Computed values

[HSE06] BaMn2Sb2 [I4/mmm]: formation energy from the elements = -0.78 eV/atom
[revTPSS] β-potassium hexafluoroaluminate: formation energy from the elements = -3.14 eV/atom [experiment: K3AlF6 (I41/a): formation enthalpy -3330 kJ/mol, or -3.45 eV/atom (298 K, thermochemical tables)]
[HSE06] O20P5Rb3Ti3 [Pca2_1]: formation energy from the elements = -2.66 eV/atom
[PBE] EuGa2Se4 [Fddd]: formation energy from the elements = -1.03 eV/atom